Formula, Space group, Case, experimental value, Functional, Remark, Result
ordered Ba0.5Sr1.5PtI, #6, -, -, PET-MAD-S 1.6 (machine-learned potential), -, isotropic aggregate V_S 1.497 km s⁻¹; elastic Debye temperature θ_D 154.4 K
ScAuGaAl4, #123, -, -, hybrid DFT (HSE06), -, average volume per atom 17.8 Å3/atom
In6N3PAs2, #157, at 8 GPa, -, BLYP, -, calculated E_gap 0.00 eV
ordered MgS0.2Te0.8, #119, -, -, DFT (r2SCAN), -, elastic Debye temperature θ_D 216.7 K
Ag2ZnGa, #119, -, -, MACE-MPA-0 (machine-learned potential), -, average volume per atom 16.9 Å3/atom
Sn2GeSi9, #156, -1.2% uniaxial strain along [0001], -, SevenNet-l3i5 (machine-learned potential), -, lowest Γ-point phonon frequency excluding acoustic modes (imaginary reported as negative) 37.38 cm⁻¹
Ba2CuO3, Immm, +1.5% biaxial strain in the (001) plane, -, MACE-MPA-0 (machine-learned potential), -, average volume per atom 17.9 Å3/atom
nitrogen, #15, at 4 GPa, "N2 (Pa-3): optical gap 8.5 eV (film, 6 K, VUV absorption)", HSE06+D3(BJ), -, calculated lowest direct band-gap energy E_dir 9.183 eV
ZrNbW2Ge2, #99, -, -, hybrid DFT (HSE06), without LO-TO splitting, highest-frequency Γ mode without LO–TO splitting 267 cm⁻¹
SrCu2SiS4, #121, -, -, HISS, -, average volume per atom 19.9 Å3/atom
RuPb2, I4/mcm, at 4.5 GPa, -, DFT (r2SCAN), -, calculated E_gap 0.00 eV
wurtzite beryllia, -, "+1.5% biaxial strain in the (11-20) plane, other dimensions held", "unstrained BeO (wurtzite, P63mc): band gap 10.6 eV", hybrid DFT (HSE06), -, calculated lowest direct band-gap energy E_dir 9.172 eV
Au3In, Pmmn, -3% uniaxial strain along [001], -, PET-MAD-S 1.6 (machine-learned potential), without LO-TO splitting, highest-frequency Γ mode without LO–TO splitting 137 cm⁻¹
MgMnC2O6, #148, -, -, hybrid DFT (HSE06), -, net magnetic moment μ 0.50 Bohr magnetons per atom
thallium bismuth selenide, #160, -, -, PET-OMat-S (machine-learned potential), -, average volume per atom 31.1 Å3/atom
zinc telluride, #181, +4.5% shear strain between [0001] and [1-100], "unstrained ZnTe (cubic, F-43m): band gap 2.25 eV (300 K)", HLE17, -, calculated E_gap 0.87 eV
SnTaNbSO5, #8, -, -, SevenNet-0 (machine-learned potential), -, average volume per atom 17.1 Å3/atom
InBN2, #122, -, -, GW (G0W0 from r²SCAN), -, calculated lowest direct band-gap energy E_dir 3.000 eV
Sc2Cu3Ga, #166, -, -, DFT-LDA, doubtful: it includes the strain energy of another functional's geometry, formation energy per atom -0.36 eV/atom
AuAg4, I4/m, at 10 GPa, -, hybrid DFT (HSE06), -, lowest Γ-point phonon frequency excluding acoustic modes (imaginary reported as negative) 102.5 cm⁻¹
GaBAs2, P-4m2, -, -, DFT-LDA, -, calculated lowest direct band-gap energy E_dir 0.684 eV
Sr3PbO4, #38, "+4.5% biaxial strain in the (100) plane, other dimensions held", -, DFT-LDA, -, calculated E_gap 2.11 eV
ordered Mg0.5Zn0.5O, #166, +5.4% shear strain between [0001] and [11-20], Mg0.5Zn0.5O (alloy): band gap 4.5 eV (film), DFT (r2SCAN), -, calculated E_gap 3.31 eV
Sr2NiCu, #38, -, -, DFT (r2SCAN), -, N(E) within ~0.2 eV of E_F 0.528 states/eV per atom; avg. Fermi velocity v_F 4.421 10⁵ m/s; ħω_p (directional average) 3.526 eV; directionally averaged resistivity–mean free path product 21.53 10⁻¹⁶ Ω m²